triclinic Mo3K6RbO13 (P-1) / r²SCAN+U (remark: the magnetic order is undecided) / highest magnetic moment on any atom 0.92 μB / magnetization 0.03 T / ferromagnetic stabilization energy relative to the lowest competing magnetic order 0.0 meV per magnetic atom
orthorhombic VMnLiO4 (Cmcm) / r²SCAN+U / highest magnetic moment on any atom 4.19 μB / magnetization 0.00 T / ferromagnetic stabilization energy relative to the lowest competing magnetic order -10 meV per magnetic atom
rhombohedral Al2CeLaO6 (R32) / r²SCAN+U (remark: the magnetic order is undecided) / highest magnetic moment on any atom 0.95 μB / magnetization 0.11 T / ferromagnetic stabilization energy relative to the lowest competing magnetic order 0.0 meV per magnetic atom
cubic Cu6BiO8 (Fm-3m) / DFT-r2SCAN / highest magnetic moment on any atom 0.58 μB / magnetization 0.00 T / ferromagnetic stabilization energy relative to the lowest competing magnetic order -62 meV per magnetic atom
orthorhombic CaVO3 (Pnma) / DFT-r2SCAN / highest magnetic moment on any atom 0.82 μB / magnetization 0.22 T / Fermi-level spin polarization magnitude 100 % / ferromagnetic stabilization energy relative to the lowest competing magnetic order 5 meV per magnetic atom
cubic RuBaO3 (Pn-3) / DFT-r2SCAN / highest magnetic moment on any atom 0.66 μB / magnetization 0.00 T / Fermi-level spin polarization magnitude 96 % / ferromagnetic stabilization energy relative to the lowest competing magnetic order -4 meV per magnetic atom; vs measured: RuBaO3 (3C cubic perovskite, Pm-3m): saturation moment per atom 0.16 μB
Co4Si3B (R3) / DFT-r2SCAN (remark: the magnetic order is undecided) / highest magnetic moment on any atom 0.59 μB / magnetization 0.00 T / Fermi-level spin polarization magnitude 0.00 % / ferromagnetic stabilization energy relative to the lowest competing magnetic order -4 meV per magnetic atom
triclinic Au7CoAs16 (P1) / DFT-r2SCAN / highest magnetic moment on any atom 1.22 μB / magnetization 0.00 T / Fermi-level spin polarization magnitude 0.00 % / ferromagnetic stabilization energy relative to the lowest competing magnetic order -8 meV per magnetic atom
orthorhombic NiMg4O5 (Ama2) / r²SCAN+U / highest magnetic moment on any atom 1.65 μB / magnetization 0.00 T / ferromagnetic stabilization energy relative to the lowest competing magnetic order -60.1 meV per magnetic atom
NaTcO3 (Pnma) / DFT-r2SCAN / highest magnetic moment on any atom 0.74 μB / magnetization 0.00 T / Fermi-level spin polarization magnitude 0.00 % / ferromagnetic stabilization energy relative to the lowest competing magnetic order -53 meV per magnetic atom
tetragonal SnIr2Sc3Cs (I4/mmm) / DFT-r2SCAN (remark: the magnetic order is undecided) / highest magnetic moment on any atom 0.17 μB / magnetization 0.01 T / Fermi-level spin polarization magnitude 2 % / ferromagnetic stabilization energy relative to the lowest competing magnetic order 0.0 meV per magnetic atom
ZnMnTeO6 (P321) / r²SCAN+U / highest magnetic moment on any atom 2.60 μB / magnetization 0.00 T / ferromagnetic stabilization energy relative to the lowest competing magnetic order -1 meV per magnetic atom
tetragonal Fe3CuYSr4O11 (I4mm) / DFT-r2SCAN / highest magnetic moment on any atom 3.58 μB / magnetization 0.00 T / ferromagnetic stabilization energy relative to the lowest competing magnetic order -187 meV per magnetic atom
rhombohedral Sn4Ni7MgO16 (R-3m) / DFT-HSE06 (remark: the magnetic order is undecided) / highest magnetic moment on any atom 1.71 μB / magnetization 0.00 T
tetragonal CoCdS2 (I-42d) / r²SCAN+rVV10 / highest magnetic moment on any atom 2.25 μB / magnetization 0.00 T / ferromagnetic stabilization energy relative to the lowest competing magnetic order -118 meV per magnetic atom
orthorhombic Al2CuBO6 (Pnma) / r²SCAN+U / highest magnetic moment on any atom 0.98 μB / magnetization 0.00 T / ferromagnetic stabilization energy relative to the lowest competing magnetic order -39 meV per magnetic atom
monoclinic Bi25RhMg24Li2Na26 (P2) / r²SCAN+rVV10 (remark: the magnetic order is undecided) / highest magnetic moment on any atom 0.77 μB / magnetization 0.01 T / Fermi-level spin polarization magnitude 0.00 % / ferromagnetic stabilization energy relative to the lowest competing magnetic order 0.0 meV per magnetic atom
Fe2TeO6 (P321) / r²SCAN+rVV10 / highest magnetic moment on any atom 3.86 μB / magnetization 0.00 T / ferromagnetic stabilization energy relative to the lowest competing magnetic order -171.2 meV per magnetic atom; vs measured: Fe2TeO6 (tetragonal, P42/mnm): ordered moment 4.2 μB (for Fe, neutron diffraction)
monoclinic Nb3O7 (C2/m) / DFT-r2SCAN (remark: the magnetic order is undecided) / highest magnetic moment on any atom 0.19 μB / magnetization 0.05 T / Fermi-level spin polarization magnitude 4 % / ferromagnetic stabilization energy relative to the lowest competing magnetic order 0.0 meV per magnetic atom
rhombohedral Ru4CuPb3O14 (R-3m) / DFT-r2SCAN (remark: the magnetic order is undecided) / highest magnetic moment on any atom 1.02 μB / magnetization 0.13 T / Fermi-level spin polarization magnitude 1 %
monoclinic MoBi23As8Te24 (Cm) / r²SCAN+rVV10 / highest magnetic moment on any atom 2.18 μB / magnetization 0.00 T / ferromagnetic stabilization energy relative to the lowest competing magnetic order -1 meV per magnetic atom
orthorhombic Co5Cr2W2TiGe5 (Imm2) / DFT-r2SCAN / highest magnetic moment on any atom 2.52 μB / magnetization 0.00 T / Fermi-level spin polarization magnitude 0.00 % / ferromagnetic stabilization energy relative to the lowest competing magnetic order -7 meV per magnetic atom
cubic Ti4Ag3CaO12 (Im-3) / DFT-r2SCAN / highest magnetic moment on any atom 0.43 μB / magnetization 0.00 T / ferromagnetic stabilization energy relative to the lowest competing magnetic order -14.8 meV per magnetic atom
monoclinic V7Te10 (C2/m) / r²SCAN+rVV10 (remark: the magnetic order is undecided) / highest magnetic moment on any atom 2.29 μB / magnetization 0.42 T / Fermi-level spin polarization magnitude 95 % / ferromagnetic stabilization energy relative to the lowest competing magnetic order 1 meV per magnetic atom